[HSE06+D3] AlGaCsAsTe2 in P2221: cell volume per atom = 29.9 Å3/atom
[r²SCAN] CuRh3H in P-3m1: cell volume per atom = 11.2 Å3/atom
[OFR2] Fe3C in P6322: cell volume per atom = 9.9 Å3/atom [measured: Fe3C (Pnma): volume = 9.69 Å³/atom (260 K, diffraction)]
[LDA] MoGe2 in C2/m: cell volume per atom = 15.5 Å3/atom [measured: MoGe2 (Pnma): volume = 15.65 Å³/atom (diffraction)]